Simulation summary

Compound	Space group	System	experimental value	Method	Remark	Result
PtMn₃O₇	P2₁/m	-	-	PBE+U	-	largest on-site spin moment 3.750 Bohr magnetons
EuReC₂	Cmcm	-	-	PBE+U	-	largest on-site spin moment 6.670 Bohr magnetons
CuCr₂O₄	Fd3̄m	-	CuCr2O4 (Fddd): ordered moment = 2.61 μB (for Cr, 2 K, neutron powder diffraction)	DFT (PBE)	-	largest on-site spin moment 2.619 Bohr magnetons
Pb₅HfV₄O₁₅	Pmm2	-	-	r2SCAN meta-GGA	-	largest on-site spin moment 1.010 Bohr magnetons
VSe₂	-	two-dimensional crystal, biaxially strained in plane by +1%	-	rSCAN	-	largest on-site spin moment 1.103 Bohr magnetons; strain energy 2.044 meV per atom; mean in-plane 2D stress (positive = tensile) 1.149 N/m
CoFe₂VO₆	P1̄	-	-	PBE+U	-	largest on-site spin moment 4.240 Bohr magnetons
Ca₂TiRuO₆	P4/mmm	-	-	r2SCAN meta-GGA	doubtful	largest on-site spin moment 1.095 Bohr magnetons
CuCrSnS₄	Imma	-	-	PBEsol+U	-	largest on-site spin moment 3.121 Bohr magnetons